Computed values

Within LDA, CaCl2 [Fm-3m] is found to have a G_VRH of 17.32 GPa, a Young's modulus (Voigt–Reuss–Hill average) of 46.61 GPa, an elastic stiffness constant C11 of 107.1 GPa, an elastic stiffness constant C12 of 21.91 GPa and an elastic stiffness constant C44 of 8.50 GPa.

Ga2AlNAs2 [I-4m2] was studied in PBE, where its formation energy from the elements equals -0.2 eV per atom.

GaHSiSr [P3m1] was studied in PW91, where its average electron effective mass equals 0.25 m_0.

Cd2SSe [P-4m2] (-2.4% biaxial strain in the (001) plane, other dimensions held) was studied in WC, where its average electron effective mass equals 0.08 m_0.

Within HSE06@PBE, BGaPSb [P3m1] (under an applied pressure of 6 GPa) is found to have a calculated band-gap energy of 1.2 eV.

rock-salt NZr [Fm-3m] (under an applied pressure of 7.5 GPa) was studied in SevenNet-l3i5 (machine-learned potential), where its volume equals 12 Å³/atom. Experiment gives NZr (Fm-3m) at ambient pressure a volume of 11.99 Å³/atom (diffraction).

Within PBEsol, Ga2LuNi2 [I4/mmm] is found to have a wavenumber of the lowest-lying optical phonon at the Brillouin zone centre (negative if imaginary) of 92.84 cm^-1.

Within PBEsol, NiAgRu2 [P4/mmm] is found to have a density of states within about 0.2 eV of the Fermi energy of 1.292 states/eV per atom, an average electron speed at the Fermi level of 3.171 10⁵ m/s, a G_VRH of 86.78 GPa, a Young's modulus (Voigt–Reuss–Hill average) of 232.5 GPa, an elastic stiffness constant C11 of 346.9 GPa and an elastic stiffness constant C12 of 214.4 GPa.

Within PET-OMAD-S (machine-learned potential), wurtzite MgTe [P63mc] is found to have a volume of 33 Å³/atom. Experimentally, it has a volume of 32.42 Å³/atom (diffraction).

NiPdSn2 [P-3m1] was studied in PBEsol, where its unit-cell parameter a equals 3.995 Å, its c equals 5.272 Å, its density equals 9.172 g/cc and its average nearest-neighbor distance ⟨d_NN⟩ equals 2.612 Å.

Within PBEsol, NTi (+2% strain along [111], no Poisson relaxation) is found to have a density of states within about 0.2 eV of the Fermi energy of 0.415 states/eV per atom, an average electron speed at the Fermi level of 7.115 10⁵ m/s, a directionally averaged bare plasma frequency of 7.758 eV, a basal-plane Drude plasma energy ħω_p of 7.835 eV, a Drude plasma energy ħω_p along the c axis of 7.603 eV and a direction-averaged ρλ of 6.049 10⁻¹⁶ Ω m². Measurements on unstrained NTi (Fm-3m) find a plasma energy of 7 eV.

Within PET-MAD-S 1.6 (machine-learned potential), LaN2 [Fm-3m] is found to have a formation energy from the elements of 0.2 eV per atom.

Within PET-OMAD-S (machine-learned potential), hexagonal close-packed Ti is found to have an elastic stiffness constant C44 of 41.94 GPa, a polycrystalline Poisson's ratio ν (Hill average) of 0.309, a longitudinal wave velocity of the polycrystalline aggregate of 6.020 km s⁻¹, an aggregate shear-wave velocity V_S of 3.167 km s⁻¹ and a Θ_D (elastic) of 412.5 K. Measurements on Ti (P63/mmc) find a C44 of 46 GPa (hexagonal, single crystal), a Poisson's ratio of 0.32 (298 K), a longitudinal speed of sound of 6070 m/s (298 K), a transverse speed of sound of 3.2 km/s (293 K) and a Debye temperature of 420 K (α, calorimetric).

Within PBE, AgBr4Rb3 [Pm-3m] is found to have a calculated band-gap energy of 1.6 eV.

CNNaO [R3m] (under biaxial strain of +1.5% in the (0001) plane) was studied in r²SCAN, where its directionally averaged hole effective mass (harmonic mean) equals 2.396 m_0, its E(ε) − E(0) equals 0.617 meV per atom and its direction-averaged in-plane stress σ_ip (positive for tension) equals 0.653 GPa.

wurtzite ZnTe [P63mc] (at 4.5 GPa) was studied in HSE06@PBE, where its calculated band-gap energy equals 2.5 eV. Experimentally, ZnTe (P63mc) has a band gap of 2.3 eV (nanostructure, micro-photoluminescence of single nanowires at room temperature).